{"compound": "beta-BeO", "system": "biaxial ε_∥ = +1%, (100) plane", "method": "mBEEF", "cell volume per atom [Å³ per atom]": 7, "expt.": "unstrained BeO (P42/mnm): volume = 6.97 Å³/atom (diffraction)"}
{"compound": "Mn3Pt5", "space_group": "P2/m", "method": "SevenNet-0 (machine-learned potential)", "formation energy from the elements [eV atom⁻¹]": -0.3}
{"compound": "Pt2Cu3Ga2", "space_group": "R3m", "system": "-1.5% uniaxial strain along [0001]", "method": "r²SCAN", "electronic density of states near the Fermi level (within about 0.2 eV) [states/eV per atom]": 0.373, "energy difference ΔE with respect to the unstrained lattice [meV/atom]": 1.913, "uniaxial stress σ (positive in tension) [GPa]": -3.104}
{"compound": "MnIrCoSn", "space_group": "F-43m, no. 216", "system": "uniaxial strain ε = -2% along [110]", "method": "PBEsol", "electronic density of states near the Fermi level (within about 0.2 eV) [states/eV per atom]": 0.274, "average v_F [10⁵ m/s]": 5.922, "spin polarisation in the vicinity of the Fermi level [%]": 86.13, "largest single-site spin moment (m_max) [Bohr magnetons]": 3.400, "energy difference ΔE with respect to the unstrained lattice [meV/atom]": 3.374, "uniaxial stress σ (positive in tension) [GPa]": -3.767}
{"compound": "Ti2SiSbTe2", "space_group": "P-4m2, no. 115", "method": "optB88-vdW", "electronic density of states near the Fermi level (within about 0.2 eV) [states/eV per atom]": 0.452}
{"compound": "Ag2HgGeS2Te2", "space_group": "Aem2, no. 39", "method": "r²SCAN", "formation energy from the elements [eV atom⁻¹]": -0.2}
{"compound": "Pb2As2S3Po2", "space_group": "P-3m1, no. 164", "method": "N12-SX", "calculated minimum direct band gap [eV]": 0.484}
{"compound": "Co2NiRuAl4", "space_group": "Pmm2", "method": "LDA", "electronic density of states near the Fermi level (within about 0.2 eV) [states/eV per atom]": 0.382, "largest single-site spin moment (m_max) [Bohr magnetons]": 0.000}
{"compound": "NiNb2O6", "space_group": "P42/mnm", "method": "r²SCAN", "cell volume per atom [Å³ per atom]": 11, "expt.": "NiNb2O6 (Pbcn): volume = 11.16 Å³/atom (diffraction)"}
{"compound": "Cd4HgZnS6", "space_group": "P3m1, no. 156", "method": "PET-OMAD-S (machine-learned potential)", "cell volume per atom [Å³ per atom]": 24}
{"compound": "HfV2WO10", "space_group": "P4", "system": "at 10 GPa", "method": "PBEsol", "calculated E_g [eV]": 0.9}
{"compound": "Ba2CuPd3Zn4", "space_group": "C222, no. 21", "method": "r²SCAN", "maximum distance from Pd to its first-shell neighbors [Å]": 2.575}